BaZnO2 (barium zincate) (space group Pnma)
functional: PBEsol+D3(BJ)
calculated band gap: 2.38 eV

LaScCu4(10-10) (space group P6/mmm), slab thickness = 14.6 Å
functional: HISS
calculated band gap: 0.00 eV

Sr4RhAg2(110) (space group C2/m), slab thickness = 8.8 Å
functional: r²SCAN
calculated band gap: 0.00 eV

ThP2S6 (space group P42/m), (100) surface, 13.9 Å film
functional: HISS
calculated band gap: 0.00 eV

ScCu3Ga2 (space group P63/mmc)
functional: HISS
calculated band gap: 0.00 eV

TiRhZn (space group P-3m1)
functional: HSE
calculated band gap: 0.00 eV

AcOH(110) (space group F-43m), slab thickness = 4.1 Å
functional: HSE
calculated band gap: 3.96 eV

Zr3N (space group P-31c)
functional: GGA-PBEsol
calculated band gap: 0.00 eV

YNbSn(100) (space group P4/nmm), slab thickness = 6.2 Å
functional: rev-vdW-DF2
calculated band gap: 0.00 eV

LuPtAl(100) (space group Pnma), slab thickness = 10.0 Å
functional: HSE
calculated band gap: 0.00 eV

SnSi3 (space group Pmmn)
functional: HISS+SOC
calculated band gap: 1.02 eV

CaSnF6(001) (space group Fm-3m), slab thickness = 4.2 Å
functional: HSE
calculated band gap: 7.71 eV

Mg2Pt(101) (space group I4/mcm), slab thickness = 14.7 Å
functional: HSE
calculated band gap: 0.00 eV

WSSe (space group Pnnm)
functional: r2SCAN+D3(BJ)
calculated band gap: 1.09 eV
observed: WSSe (P3m1): optical gap 1.9 eV (film, 1 layer, 0 K, photoluminescence)

Ba2Cu4Zn5 (space group C2/m)
functional: rev-vdW-DF2
calculated band gap: 0.00 eV

NbPd2(010) (space group Immm), slab thickness = 7.8 Å
functional: HSE
calculated band gap: 0.00 eV

V2Pd5(001) (space group C2/c), slab thickness = 7.0 Å
functional: HSE
calculated band gap: 0.00 eV

Ta4MoRuC2N4 (space group Cm)
functional: HSE
calculated band gap: 0.00 eV

ordered Sn0.5Ge0.25Si0.25(10-10) (space group P-3m1), 14.6 Å thick hydrogen-passivated film
functional: HSE
calculated band gap: 0.00 eV

Ti6GaN, thin film exposing the (11-20) face, film thickness ~12 Å, plane indexed on the ordered lattice
functional: GGA-PBEsol
calculated band gap: 0.00 eV

La4Co2Sn5 (space group C2/m)
functional: BLYP
calculated band gap: 0.00 eV

MgMnSi (space group P4/nmm)
functional: HSE
calculated band gap: 0.00 eV

Ga (gallium), thin film exposing the (010) face, thickness ≈ 12 Å
functional: GGA-PBEsol
calculated band gap: 0.00 eV

HgZn3S3Se (space group R3m), (11-20) surface, 5.9 Å film
functional: HSE
calculated band gap: 2.73 eV